Calculated properties

HSE06 predicts that Pt2Mo-type VNi$_2$ (Immm, no. 71) (biaxially strained by -0.8% in the (001) plane) (remark: without LO-TO splitting) has a highest zone-center phonon of 289 cm-1.
PBEsol predicts that Pd$_7$Cd (Fm-3m, no. 225) (remark: without LO-TO splitting) has a highest zone-center phonon of 229 cm-1.
MACE-MPA-0 (machine-learned potential) gives Fe$_6$SiGe$_2$ (P-62m, no. 189) (remark: without LO-TO splitting) a highest zone-center phonon of 329 cm-1.
PBEsol gives NaBaYWO$_6$ (F-43m, no. 216) (remark: without LO-TO splitting) a highest zone-center phonon of 876 cm-1.
r²SCAN gives rock-salt SrO (Fm-3m) (-1.2% biaxial strain in the (110) plane) (remark: without LO-TO splitting) a highest zone-center phonon of 243 cm-1. In experiments on unstrained SrO (Fm-3m), the highest zone-centre phonon is 227 cm⁻¹ (infrared dielectric response).
PBEsol predicts that Cu$_2$HgSnSe$_3$Te (Cm, no. 8) (remark: without LO-TO splitting) has a highest zone-center phonon of 217 cm-1.
PBEsol predicts that TiGa$_2$Al (I-4m2, no. 119) (remark: without LO-TO splitting) has a highest zone-center phonon of 297 cm-1.
MACE-MPA-0 (machine-learned potential) predicts that ordered GeS$_{0.2}$Te$_{0.8}$ (R-3m, no. 166) (remark: without LO-TO splitting) has a highest zone-center phonon of 190 cm-1.